DFT results

ordered Ca0.5Sr0.5TiO3 (No. 225) was studied in PBE, where its heat of formation equals -3.1 eV atom⁻¹.
WIr3O8 (No. 10) was studied in r2SCAN, where its heat of formation equals -1.2 eV atom⁻¹.
Within PBE, YSc2GaN4 (No. 160) is found to have a heat of formation of -1.3 eV atom⁻¹.
Within SevenNet-l3i5 (machine-learned potential), Mg2ScGa3O8 (No. 166) is found to have a heat of formation of -2.4 eV atom⁻¹.
TiW3 (P2/m) was studied in SevenNet-0 (machine-learned potential), where its heat of formation equals -0.2 eV atom⁻¹.
Within PBE, Al7P4As2Sb (No. 8) (remark: doubtful: it includes the strain energy of another functional's geometry) is found to have a heat of formation of -0.5 eV atom⁻¹.
Within PBE+U, LiNiRhF6 (No. 102) is found to have a heat of formation of -2.4 eV atom⁻¹.
Within PBE, Tb2Co21C6 (No. 225) is found to have a heat of formation of 0.1 eV atom⁻¹.
WCrO6 (No. 35) was studied in PBE, where its heat of formation equals -1.8 eV atom⁻¹.
Within PBEsol, CdCu3S4 (No. 156) is found to have a heat of formation of -0.3 eV atom⁻¹.
Within PBE, w-boron nitride (No. 186) is found to have a heat of formation of -1.4 eV atom⁻¹. In experiments on it, the formation enthalpy is -263.2 kJ/mol (powder, 298.15 K, fluorine bomb calorimetry).
ordered W0.5Mo0.5 (No. 166) was studied in PBE, where its heat of formation equals 0.4 eV atom⁻¹.
Within LDA, Pb4C3Ge (No. 156) (remark: doubtful: it includes the strain energy of another functional's geometry) is found to have a heat of formation of 1.3 eV atom⁻¹.
KSbHf2O6 (No. 121) was studied in PBEsol, where its heat of formation equals -2.7 eV atom⁻¹.
lanthanum aluminium oxide (No. 146) was studied in SevenNet-0 (machine-learned potential), where its heat of formation equals -3.0 eV atom⁻¹. When La2Al2O6 (R-3c) is measured, the formation enthalpy is -3588 kJ/mol (298 K).
GeC2O6 (No. 21) was studied in r2SCAN, where its heat of formation equals -1.0 eV atom⁻¹.
Pt5InPb (No. 123) was studied in PET-OMat-S (machine-learned potential), where its heat of formation equals -0.2 eV atom⁻¹.
Within LDA, ordered Ga0.5Al0.5N (No. 156) (remark: doubtful: it includes the strain energy of another functional's geometry) is found to have a heat of formation of -1.3 eV atom⁻¹.
Within LDA, PbBi4Te7 (No. 164) (remark: doubtful: it includes the strain energy of another functional's geometry) is found to have a heat of formation of -0.2 eV atom⁻¹. Experiment gives it a formation enthalpy of -223 kJ/mol.
Within r2SCAN, SnSiO4 (F-43m) (remark: doubtful: it includes the strain energy of another functional's geometry) is found to have a heat of formation of -2.1 eV atom⁻¹.
ordered Ta0.25Nb0.75N (No. 6) was studied in PBE, where its heat of formation equals -0.8 eV atom⁻¹.
Within r2SCAN, SrIn2Si2 (No. 139) is found to have a heat of formation of -0.1 eV atom⁻¹.
Within PBEsol, Co3GeSi4 (R3) is found to have a heat of formation of -0.2 eV atom⁻¹.
Within PBEsol, CoNiSi4 (No. 166) is found to have a heat of formation of -0.5 eV atom⁻¹.
AsNbO4 (No. 65) was studied in PW91 (remark: doubtful: it includes the strain energy of another functional's geometry), where its heat of formation equals -1.9 eV atom⁻¹.
GeTaCSn (No. 25) was studied in MACE-MPA-0 (machine-learned potential) (remark: doubtful: it relaxed to a cell whose proportions differ from the given one's by over 8%), where its heat of formation equals 0.4 eV atom⁻¹.
rhenium ditelluride (No. 205) was studied in PBE (remark: doubtful: it includes the strain energy of another functional's geometry), where its heat of formation equals 0.4 eV atom⁻¹.
Within PBE, GeScInS4 (No. 160) (remark: doubtful: it includes the strain energy of another functional's geometry) is found to have a heat of formation of -0.9 eV atom⁻¹.
In2AlAsSb2 (No. 156) was studied in PET-OMat-S (machine-learned potential), where its heat of formation equals -0.2 eV atom⁻¹.
Ru3Co5 (No. 25) was studied in revTPSS (remark: doubtful: it includes the strain energy of another functional's geometry), where its heat of formation equals 0.2 eV atom⁻¹.
Hf2ZrNbO8 (No. 160) was studied in r2SCAN+D3(BJ)-ATM (remark: doubtful: it includes the strain energy of another functional's geometry), where its heat of formation equals -3.4 eV atom⁻¹.
Al2GaAs3 (No. 119) was studied in SevenNet-0 (machine-learned potential), where its heat of formation equals -0.5 eV atom⁻¹.